r2SCAN meta-GGA run on ordered CdBr1.5Cl0.5, two-dimensional crystal finished: ionization energy = 7.66 eV
rev-vdW-DF2 run on PbGeO4, (010) film, about 10 Å thick ({110} on the underlying tetragonal axes), with Se for the outermost O (remark: doubtful: the cell isn't fully relaxed) finished: work function = 5.81 eV
r2SCAN meta-GGA run on Ni2In3 (P-3m1, no. 164), Ga replacing In (6-fold site), 1 out of 18 finished: density of states within about 0.4 eV of the Fermi level = 0.335 states/eV per atom
HSE06@PBE run on ordered In0.5Al0.5P (0 1 0) surface (Cm, no. 8), t_film = 6.0 Å finished: theoretical band gap = 1.91 eV; vs experiment: In0.5Al0.5P (alloy, F-43m): smallest direct gap 2.69 eV (film, 5 K)